DFT results

Compound  Space group  Case  Functional  Remark  Result  expt.
SrCu2As2  P-3m1  +2.4% biaxial strain in the (0001) plane  PBEsol  -  cell volume per atom 20 Å3/atom  -
cesium lead tribromide (CsPbBr3)  Amm2  -  r2SCAN  doubtful: it includes the strain energy of another functional's geometry  E_f -1.6 eV/atom  -
ordered Cd0.5Hg0.5S  R3m  -  PBE  without LO-TO splitting  top zone-centre optical mode 275 cm⁻¹  -
BaMgFeH6  F-43m  -  PBE  -  E_f -0.2 eV/atom  -
Rb2PbO2  P2_12_12_1  -  PBEsol  without LO-TO splitting  top zone-centre optical mode 517 cm⁻¹  -
B1 germanium carbide  -  -  PBE+D3(BJ)  -  cell volume per atom 10 Å3/atom  -
layered hexagonal scandium mononitride  -  -  HSE03  -  calculated lowest direct band-gap energy E_dir 2.096 eV  ScN (rock-salt, Fm-3m): smallest direct gap 2.1 eV
ordered Al0.5Ga1.5O3  R3  -0.8% biaxial strain in the (10-10) plane  mBJ  -  calculated energy band gap 5.4 eV  Al0.5Ga1.5O3 (alloy, monoclinic beta, C2/m): band gap 5.15 eV (film, XPS energy loss onset)
Cs2AuInBr6  P4/mmm  -  optB88-vdW  -  density of states within about 0.2 eV of the Fermi energy 0.104 states/eV per atom  -
Ge5Si9  R3m  -  PET-MAD-S 1.6 (machine-learned potential)  -  B_0 80 GPa  -
GaBP2  R3m  +0.8% biaxial strain in the (0001) plane  HSE06@PBE  -  calculated lowest direct band-gap energy E_dir 1.906 eV  -
Ca2LaFeO6  R-3  -2.4% biaxial strain in the (0001) plane  PBE  -  net magnetization 0.3 μB per atom  -
table salt (NaCl)  -  -  PBE+D3  -  low-frequency dielectric constant 6  static permittivity 5.9 (halite, 100 Hz to 10 MHz)
CoPd  P3m1  -2.4% uniaxial strain along [0001]  PBE  -  a 2.710 angstrom; c lattice constant 12.50 angstrom; mass density 10.36 g/cm3; nearest-neighbor distance averaged over all atoms 2.530 angstrom; smallest first-neighbour distance of cobalt 2.403 angstrom; distance from cobalt to the furthest atom in its first coordination sphere 2.710 angstrom  -
MoVC2  Pmma  +0.5% biaxial strain in the (010) plane  PBE  -  density of states within about 0.2 eV of the Fermi energy 0.624 states/eV per atom; elastic strain energy 1.021 meV/atom; mean biaxial stress (tension positive) 3.441 GPa  -
CsPbBr2I  Pmmm  -  TPSS  doubtful: it includes the strain energy of another functional's geometry  E_f -1.3 eV/atom  -